Within HSE06, SrMgSSe (R3m) is found to have a calculated VBM–CBM gap of 3.42 eV.

the titanium tantalum vanadium carbide TiTa2VC2 (Pm) was studied in r²SCAN, where its e-ph coupling constant equals 0.219 and its electron mean free path at 300 K equals 9.245 nm.

Within mBEEF, gamma-GeSi2N4 (at a pressure of 2.5 GPa) is found to have a volume of 8.6 Å³ per atom.

the Ba-Zn-Cd compound Ba2ZnCd (P4/mmm) was studied in LAK, where its calculated VBM–CBM gap equals 0.00 eV.

the sodium silver carbide NaAgC2 (P4/mmm) was studied in r²SCAN, where its volume equals 18.3 Å³ per atom.

the Hf-Ti compound HfTi2 (P6/mmm) (lattice parameters set to HfZr2 values) was studied in PBEsol+DMFT, where its maximum dynamically screened moment of a d shell in the paramagnetic state equals 0.262 μ_B, its highest instantaneous on-site magnetic moment of the d electrons equals 1.708 μ_B and its m*/m_band equals 1.268.

the lanthanum ruthenium selenide La2RuSe (R-3m) was studied in GGA-PBEsol, where its near-Fermi-level density of states (DOS, window half-width ≈ 0.2 eV) equals 0.470 states/eV per atom, its polycrystalline shear modulus in the Voigt-Reuss-Hill approximation equals 26.57 GPa, its VRH Young's modulus equals 70.96 GPa, its elastic tensor component C11 equals 108.6 GPa, its elastic tensor component C12 equals 47.95 GPa and its elastic tensor component C13 equals 56.91 GPa.

the cesium rubidium potassium chloride Cs2RbKCl4 (P2/m) was studied in r²SCAN+D3(BJ), where its maximum phonon frequency at Γ (simulation cell) equals 150.5 cm^-1.

WRu3 (I4/mmm) was studied in r²SCAN, where its ab-plane electron-phonon resistivity at 300 K equals 15.08 micro-ohm cm, its phonon-limited resistivity along the c axis at 300 K equals 13.31 micro-ohm cm, its e-ph coupling constant equals 0.650 and its electron mean free path at 300 K equals 5.283 nm.

Within GGA-PBEsol, Cs4Pt2S2TeSe (Cm) (at 8 GPa) (remark: without LO-TO splitting) is found to have an ω_max(Γ) of 356 cm^-1.

Within LDA, BSe (Fmm2) is found to have a calculated minimum vertical band gap of 2.863 eV.

Experiment gives unstrained ZnS (8-layer polytype, P63mc) a volume of 19.71 Å³/atom (diffraction). 8H-ZnS (-3.6% (10-10) biaxial strain) was studied in MACE-MPA-0 (machine-learned potential), where its volume equals 19.4 Å³ per atom.

Y2C electride ([11-20], [1-100] shear strain component = +3%) was studied in r²SCAN, where its average nearest-neighbor distance ⟨d_NN⟩ equals 2.466 Å, its shortest C nearest-neighbour distance equals 2.466 Å and its maximum distance from C to its first-shell neighbors equals 2.506 Å.

the vanadium molybdenum antimonide V3Mo3Sb2 (R32) was studied in HSE06, where its near-Fermi-level density of states (DOS, window half-width ≈ 0.2 eV) equals 0.538 states/eV per atom.

CsKScBiSe4 (P2/m) was studied in r²SCAN (remark: without LO-TO splitting), where its ω_max(Γ) equals 232 cm^-1.

Within r²SCAN, the vanadium molybdenum phosphide VMoP2 (Pmc21) is found to have a near-Fermi-level density of states (DOS, window half-width ≈ 0.2 eV) of 0.591 states/eV per atom.

La4Sc4SeS (C2/m) (lattice parameters set to La4Al4SeS values) was studied in rev-vdW-DF2, where its near-Fermi-level density of states (DOS, window half-width ≈ 0.2 eV) equals 1.446 states/eV per atom.

Within r²SCAN, ZnPbSn2P3Sb (P1) is found to have a volume of 27.5 Å³ per atom.

InGaAsSb (P21/m) (lattice parameters set to InGaPSb values) was studied in HSE06, where its calculated VBM–CBM gap equals 0.00 eV.

Within r²SCAN, ScIn2GaN4 (C2/m) is found to have a low-frequency dielectric constant of 65.5.

Within PBE0, the indium gallium aluminum arsenide In3GaAlAs5 (Cm) is found to have a volume of 26.0 Å³ per atom.

MgYCu2 (Fm-3m) was studied in SevenNet-l3i5 (machine-learned potential), where its B_0 equals 72 GPa.

In experiments on unstrained GaN (P63mc), the volume is 11.52 Å³/atom (diffraction). Within Tersoff (force field), wurtzite GaN (P63mc) (-2% biaxial strain in the (10-10) plane) is found to have a volume of 11.1 Å³ per atom.

the Pt-Cd-Ag compound PtCdAg2 (P4mm) was studied in r²SCAN, where its near-Fermi-level density of states (DOS, window half-width ≈ 0.2 eV) equals 0.273 states/eV per atom, its average v_F equals 10.59 10⁵ m/s, its Drude plasma energy ħω_p averaged over directions equals 7.147 eV, its ħω_p,ab equals 7.058 eV, its intraband plasma energy for polarisation parallel to the c axis equals 7.323 eV and its orientationally averaged ρλ figure of merit equals 10.90 10⁻¹⁶ Ω m².